{"compound": "YbNi5", "space_group": "P6/mmm", "system": "Pt substituting for Ni (8-fold site), 1 in 30", "method": "DFT-r2SCAN", "remark": "4f moments left out", "DOS within ~0.4 eV of EF [states/eV per atom]": 1.004, "spin polarisation near the Fermi level [%]": -61.02, "total spin magnetic moment of the cell [Bohr magnetons]": 14.75, "largest atomic spin magnetic moment [Bohr magnetons]": 0.577}
{"compound": "Cu2MnGaSe4 (copper manganese gallium selenide)", "space_group": "I-42m", "system": "neutral Ga-on-Mn antisite defect, supercell of 32 atoms", "method": "r2SCAN+rVV10", "DOS within ~0.4 eV of EF [states/eV per atom]": 0.387, "spin polarisation near the Fermi level [%]": 45.38, "total spin magnetic moment of the cell [Bohr magnetons]": 12.04, "largest atomic spin magnetic moment [Bohr magnetons]": 4.265}
{"compound": "La2NiCu3Si4 (lanthanum nickel copper silicide)", "space_group": "P-4m2", "system": "Fe replacing Cu (site 1 of 3), 1 of 9 replaced", "method": "DFT-HSE06", "DOS within ~0.4 eV of EF [states/eV per atom]": 0.288, "spin polarisation near the Fermi level [%]": -4.27, "total spin magnetic moment of the cell [Bohr magnetons]": 2.426, "largest atomic spin magnetic moment [Bohr magnetons]": 2.576}
{"compound": "W3Mo4 intermetallic", "space_group": "I4/mmm", "system": "neutral Mo vacancy (site 2 of 2), supercell of 35 atoms", "method": "BLYP", "DOS within ~0.4 eV of EF [states/eV per atom]": 0.610}
{"compound": "TiIr2 intermetallic", "space_group": "C2/m", "system": "Pt replacing Ir (next to 7 Ir and 5 Ti), 1 of 24 replaced", "method": "HSE03", "DOS within ~0.4 eV of EF [states/eV per atom]": 0.415}
{"compound": "PdIn intermetallic", "space_group": "C2/m", "system": "Hg replacing In (next to 5 In and 6 Pd), 1 of 15 replaced", "method": "DFT-r2SCAN", "DOS within ~0.4 eV of EF [states/eV per atom]": 0.357}
{"compound": "Ca2RhIn3 intermetallic", "space_group": "P63/mmc", "system": "neutral interstitial In, supercell of 36 atoms", "method": "BEEF-vdW", "DOS within ~0.4 eV of EF [states/eV per atom]": 0.453}
{"compound": "Y3GeTe2", "space_group": "C2/m", "method": "DFT-PBEsol", "DOS within ~0.4 eV of EF [states/eV per atom]": 0.320}
{"compound": "HfTaFe4", "space_group": "F-43m", "system": "Nb substituting for Ta, 25% Nb", "method": "DFT-PBEsol", "DOS within ~0.4 eV of EF [states/eV per atom]": 1.092, "spin polarisation near the Fermi level [%]": -18.29, "total spin magnetic moment of the cell [Bohr magnetons]": 23.29, "largest atomic spin magnetic moment [Bohr magnetons]": 1.659}
{"compound": "Pd3Cu2", "space_group": "I4/mmm", "method": "DFT-r2SCAN", "DOS within ~0.4 eV of EF [states/eV per atom]": 1.022, "G_Hill [GPa]": 50.47, "VRH Young's modulus [GPa]": 138.2, "Poisson's ratio (Hill)": 0.369, "longitudinal sound speed in the polycrystalline material [km s⁻¹]": 4.721, "S-wave velocity of the polycrystalline material [km s⁻¹]": 2.151}
{"compound": "L12 Fe3Pt", "space_group": "Pm-3m", "method": "DFT-PBEsol", "DOS within ~0.4 eV of EF [states/eV per atom]": 1.244, "spin polarisation near the Fermi level [%]": -25.97, "largest atomic spin magnetic moment [Bohr magnetons]": 2.620, "experimental value": "ordered moment 2.7 μB (for Fe)"}
{"compound": "marcasite-type ruthenium dinitride", "system": "F replacing N, 1 of 16 replaced", "method": "r2SCAN+rVV10", "DOS within ~0.4 eV of EF [states/eV per atom]": 0.354}
{"compound": "Mn3FePt2Ni6 intermetallic", "space_group": "Pmm2", "system": "neutral Mn-on-Ni antisite defect (site 3 of 3), supercell of 24 atoms", "method": "DFT-PBEsol", "remark": "doubtful", "DOS within ~0.4 eV of EF [states/eV per atom]": 0.998, "spin polarisation near the Fermi level [%]": 8.83, "total spin magnetic moment of the cell [Bohr magnetons]": 27.91, "largest atomic spin magnetic moment [Bohr magnetons]": 3.293}
{"compound": "BaCaIr2N2", "space_group": "P-4m2", "system": "neutral Ba vacancy, 24-atom cell", "method": "v2-sregTM", "remark": "doubtful", "DOS within ~0.4 eV of EF [states/eV per atom]": 0.466}
{"compound": "LaScGa6 intermetallic", "space_group": "P4/mmm", "system": "Hg replacing Ga (next to 8 Ga and 4 La), 1 of 24 replaced", "method": "HSE12s", "DOS within ~0.4 eV of EF [states/eV per atom]": 0.373}
{"compound": "L12 NbRu3", "system": "La replacing Nb, 1 of 8 replaced", "method": "DFT-r2SCAN", "DOS within ~0.4 eV of EF [states/eV per atom]": 1.089}
{"compound": "IrCuAl2 intermetallic", "space_group": "Cmme", "system": "neutral Al-on-Ir antisite defect, supercell of 32 atoms", "method": "DFT-HSE06", "DOS within ~0.4 eV of EF [states/eV per atom]": 0.176}
{"compound": "CaMgIn intermetallic", "space_group": "Pnma", "system": "neutral Mg vacancy, supercell of 24 atoms", "method": "DFT-PBEsol", "DOS within ~0.4 eV of EF [states/eV per atom]": 0.644}
{"compound": "PdAl2 intermetallic", "space_group": "Pnma", "method": "HISS", "DOS within ~0.4 eV of EF [states/eV per atom]": 0.167}
{"compound": "MgAg5Bi2Se8 (magnesium silver bismuth selenide)", "space_group": "P1", "system": "dopants on nearby sites", "method": "DFT-r2SCAN", "DOS within ~0.4 eV of EF [states/eV per atom]": 0.499}
{"compound": "Be2Nb3 intermetallic", "space_group": "P4/mbm", "system": "Mo replacing Nb (12-fold site), 1 of 18 replaced", "method": "DFT-r2SCAN", "DOS within ~0.4 eV of EF [states/eV per atom]": 0.840}
{"compound": "Zr3Ni2Si4", "space_group": "C2/m", "system": "neutral Zr vacancy (12-fold site), 27-atom cell", "method": "DFT-HSE06", "DOS within ~0.4 eV of EF [states/eV per atom]": 0.351}
{"compound": "RhCoZnGa intermetallic", "space_group": "F-43m", "system": "neutral Ga vacancy, supercell of 32 atoms", "method": "DFT-HSE06", "remark": "doubtful", "DOS within ~0.4 eV of EF [states/eV per atom]": 0.364}
{"compound": "Pb3Sn2HgSe6 (lead tin mercury selenide)", "space_group": "P-1", "system": "Au replacing Pb (site 2 of 2), 1 of 9 replaced", "method": "DFT-PBEsol", "DOS within ~0.4 eV of EF [states/eV per atom]": 0.248}